compound  space group  case  expt.  method  remark  result
La₁₀Ag₈ZnAu intermetallic  I4/mmm  -  -  r2SCAN  -  formation energy -0.3 eV per atom
CoNi2Ga  P4/mmm  -  -  r2SCAN  -  volume 11 Å³ per atom
Cd₂Hg₄S₃Se₃  P3m1  +3.6% biaxial strain in the (0001) plane  -  LDA  doubtful: the gap is so narrow that the bands may be crossed or inverted  theoretical smallest direct gap 0.044 eV
wurtzite AsIn  -  +2% uniaxial strain along [0001]  AsIn (wurtzite, P63mc): band gap = 0.48 eV (nanostructure, 10 K, polarized photocurrent spectroscopy)  PBE0  -  theoretical band gap 1.0 eV